Calculated properties

When InAs0.5Sb0.5 (alloy, zinc blende, F-43m) is measured, the band gap is 0.11 eV (film, 5 K, magneto-infrared transmission). At the HISS+SOC level, ordered InAs0.5Sb0.5 (Pmn2_1) shows a calculated VBM–CBM gap of 0.17 eV.

According to HSE06 hybrid DFT, SrAg2GeS4 (I222) has an average volume per atom of 22.9 Å^3/atom.

According to r2SCAN meta-GGA, VRuSi (I4mm) has an in-plane ρ0 × λ (⊥ c) of 13.54 10⁻¹⁶ Ω m² and a ρλ along the c-axis of 7.988 10⁻¹⁶ Ω m².

At the r2SCAN meta-GGA level, ordered Ba0.5Sr0.5ScTe3 (Cm) shows a softest optical mode frequency at q = 0 (negative if unstable) of 39.95 cm-1, a relative permittivity εr (electronic contribution, averaged over directions) of 8.194 and a mean long-wavelength refractive index of 2.862.

At the PET-OMat-S (machine-learned potential) level, TaW3Mo4 (Pmmm) (+1.5% biaxial strain in the (100) plane) (remark: without LO-TO splitting) shows a top zone-centre optical mode of 242 cm-1.

At the MACE-MPA-0 (machine-learned potential) level, MnPd5 (P4/mmm) (remark: not the ground state) shows an enthalpy of formation of -0.12 eV per atom.

According to GGA-PBEsol, MnInGaTe4 (I-4) (remark: not the ground state) has a Hill shear modulus of 15.48 GPa, a Young's modulus (Voigt–Reuss–Hill average) of 39.54 GPa, a C11 of 43.68 GPa, a C12 of 25.63 GPa, a C13 of 21.57 GPa and a C33 of 41.41 GPa.

At the GGA-PBEsol level, Sn3CSi6 (Cm) shows an enthalpy of formation of 0.23 eV per atom.